{"formula": "Sn7CsSe8S6", "sg": "R-3, No. 148", "xc": "r2SCAN+rVV10", "volume [Å³ per atom]": 32.8}
{"formula": "GeAs", "sg": "I4mm", "xc": "r²SCAN", "volume [Å³ per atom]": 20.4}
{"formula": "LaMgAgAs2", "sg": "P3m1", "xc": "r²SCAN", "density [g/cm³]": 5.86, "cohesive energy [eV/atom]": 3.88}
{"formula": "(10-11)-oriented Cu3Ca surface", "sg": "R-3m, No. 166", "xc": "r²SCAN", "work function [eV]": 2.79}
{"formula": "Pd13MgCaLiSi2", "sg": "P4mm, No. 99", "xc": "r²SCAN", "shear modulus [GPa]": 46, "Young's modulus [GPa]": 125}
{"formula": "CaCN2 (calcium cyanamide)", "sg": "R-3m, No. 166", "xc": "r²SCAN", "computed band gap [eV]": 3.99}
{"formula": "ScSeS", "sg": "P21/c, No. 14", "xc": "HSE06", "computed band gap [eV]": 1.23}
{"formula": "Hf3MgBO3", "sg": "Pm-3m, No. 221", "xc": "a learned potential, on a structure that the potential relaxed and DFT didn't", "volume by a learned potential, on a structure that it relaxed and DFT didn't [Å³ per atom]": 11.94, "formation energy by a learned potential, on a structure that it relaxed and DFT didn't [eV per atom]": -2.098, "energy above rivals by a learned potential, on a structure that it relaxed and DFT didn't [meV per atom]": 363}
{"formula": "ReW7Si4", "sg": "P4mm, No. 99", "xc": "r²SCAN", "bulk modulus [GPa]": 285}
{"formula": "AlMnCaO4", "sg": "Pnma, No. 62", "case": "element: O, face: (1 0 0)", "xc": "r²SCAN", "energy of a vacancy of O in a face [eV]": 3.20}
{"formula": "Sn2S3", "sg": "R-3", "xc": "G0W0 with spin-orbit coupling", "computed band gap [eV]": 1.23, "experiment": "Sn2S3 (Pnma): band gap = 1.14 eV (powder, optical measurement)"}
{"formula": "MnV2Zr2HfGe3", "sg": "Pmmn, No. 59", "xc": "r²SCAN", "largest atomic moment [μB]": 3.34, "magnetisation [T]": 0.00, "size of the spin polarisation at Fermi level [%]": 0.00, "lead of parallel spins over the best other order [meV per magnetic atom]": -135}
{"formula": "Sr20Ge11", "sg": "Amm2, No. 38", "xc": "r²SCAN", "density [g/cm³]": 4.04, "energy above competing phases [meV/atom]": 36, "cohesive energy [eV/atom]": 3.16, "states at Fermi level [per eV per atom]": 0.22}
{"formula": "Zn3SbTe2", "sg": "Cc, No. 9", "xc": "r2SCAN+rVV10", "volume [Å³ per atom]": 27.8}
{"formula": "La6TaN8", "sg": "Fm-3m", "case": "(311) surface", "xc": "r²SCAN", "surface energy [J/m²]": 0.76}
{"formula": "wadsleyite-type manganese orthogermanate", "xc": "r2SCAN+U", "shear modulus [GPa]": 63, "Young's modulus [GPa]": 166}
{"formula": "Pt2GaGe3", "sg": "Pn-3m", "xc": "r²SCAN", "net moment [μB per atom]": 0.00}
{"formula": "AuMg2Y", "sg": "Cmcm, No. 63", "xc": "r²SCAN", "net moment [μB per atom]": 0.00}
{"formula": "Al19Cu6Se32", "sg": "P-42m, No. 111", "xc": "r²SCAN", "remark": "the magnetic order is undecided", "net moment [μB per atom]": 0.02}
{"formula": "(111)-oriented MgCu2-type Os2Ce surface", "xc": "r²SCAN", "work function [eV]": 2.74}
{"formula": "(011)-oriented VCuK2Se4 surface", "sg": "Fddd, No. 70", "xc": "r²SCAN", "remark": "perhaps lowered by a distortion", "surface energy [J/m²]": 0.12}
{"formula": "K2TiO3 (potassium metatitanate)", "sg": "Cmce, No. 64", "xc": "r²SCAN", "net moment [μB per atom]": 0.00}
{"formula": "CaCu2ZrO4", "sg": "P2/c", "xc": "r²SCAN", "energy of formation [eV per atom]": -2.40}
{"formula": "CuZnTeI", "sg": "R3m", "xc": "r2SCAN+rVV10", "bulk modulus [GPa]": 47}